## CuNb2Ge (space group P4/mmm)
HSEsol results
volume per atom: 15.2 Å^3/atom

## InNaLi2Cl6 (space group R3), -1.6% isotropic strain within the (10-10) plane
hybrid DFT (HSE06) results
volume per atom: 22.0 Å^3/atom

## GeNb2GaSb2 (space group P-4m2)
DFT (r2SCAN) results
volume per atom: 19.1 Å^3/atom

## BaTaNbO6 (space group Cm)
DFT-PBEsol results
volume per atom: 15.5 Å^3/atom

## 1T-TiS2 (space group P-3m1)
rVV10 results
volume per atom: 19.5 Å^3/atom
experimental value: volume = 19.14 Å³/atom (diffraction)

## In3GaAs2Sb2 (space group Cm)
HISS+SOC results
volume per atom: 29.4 Å^3/atom

## TiVSi2 (space group Immm)
DFT-PBEsol results
volume per atom: 13.4 Å^3/atom

## In2Ga2PAs3 (space group P3m1), at 6 GPa
PBEsol+D3(BJ) results
volume per atom: 22.4 Å^3/atom

## AgAuPtY (space group I-4m2)
DFT (r2SCAN) results
volume per atom: 18.8 Å^3/atom

## Ga2Al3PAs4 (space group Imm2), pressurized to 1 GPa
DFT-PBEsol results
volume per atom: 22.0 Å^3/atom

## Cu6ZnMg2Ba3 (space group C2/m)
DFT (LDA) results
volume per atom: 21.9 Å^3/atom

## Zn2MgSe2Te (space group Imm2)
optB88-vdW+U results
volume per atom: 26.2 Å^3/atom

## Au2Zn4GeSi (space group P-6m2)
SOGGA results
volume per atom: 16.5 Å^3/atom

## ZnInScSe3 (space group Cmcm), -1% isotropic strain within the (010) plane
DFT-PBEsol results
volume per atom: 23.1 Å^3/atom

## LiY2Mg (space group P4mm)
LAK results
volume per atom: 28.0 Å^3/atom

## TiWCoCu (space group Pmmm), -1% uniaxial strain along [001]
DFT (r2SCAN) results
volume per atom: 13.1 Å^3/atom

## InBa2Si3 (space group Cm)
hybrid DFT (HSE06) results
volume per atom: 28.2 Å^3/atom

## Ta2NbCN2 (space group Pm)
HSE03+SOC results
volume per atom: 11.5 Å^3/atom

## Cu2La2Mg2Si3Ge (space group C2)
DFT-PBEsol results
volume per atom: 18.8 Å^3/atom

## Rb2K2Sr3CaSb4 (space group Fmm2)
DFT (r2SCAN) results
volume per atom: 44.1 Å^3/atom

## K3AuO2 (space group Ibam)
DFT-PBEsol results
volume per atom: 20.1 Å^3/atom

## HfTiSn2C4 (space group P3m1)
DFT-PBEsol results
volume per atom: 15.1 Å^3/atom

## Sn2InPtBa (space group Imm2), +1.6% isotropic strain within the (001) plane
SG4 results
volume per atom: 26.6 Å^3/atom

## Ni4PtMn (space group P2/m)
r2SCAN+rVV10 results
volume per atom: 11.8 Å^3/atom